Ca3VO4 (P2/c)
functional: HISS
theoretical minimum direct energy gap: 4.325 eV
largest local spin magnetic moment μ_spin: 2.477 μB

W₂SnS₃Se₃ (Cm, #8), -0.8% biaxial strain parallel to (001)
functional: HSE06+D3(BJ)
theoretical minimum direct energy gap: 1.093 eV
strain energy: 1.908 meV per atom
⟨σ∥⟩ (tension positive): -1.979 GPa

MgZn7O8 (P3m1), +3% biaxial strain in the (0001) plane, other dimensions held
functional: DD-r²SCANH
theoretical minimum direct energy gap: 3.621 eV

Sr2MgSb2 (Cmc21)
functional: r²SCAN+SOC
theoretical minimum direct energy gap: 1.353 eV

ScAl3N4 (P3m1), -1% biaxial strain in the (0001) plane
functional: DFT-r2SCAN
theoretical minimum direct energy gap: 3.335 eV

In₂Al₄P₅As (P3m1, #156)
functional: DFT-HSE06
theoretical minimum direct energy gap: 2.589 eV

MgSnN₂ (P3m1, #156)
functional: TASK
theoretical minimum direct energy gap: 0.469 eV
experimental value: MgSnN2 (alloy, Fm-3m): band gap = 2.3 eV

PbMg₅Se₆ (C2/m, #12)
functional: HSE03
theoretical minimum direct energy gap: 3.031 eV
harmonic average of the effective mass of holes over crystal directions: 0.607 m_e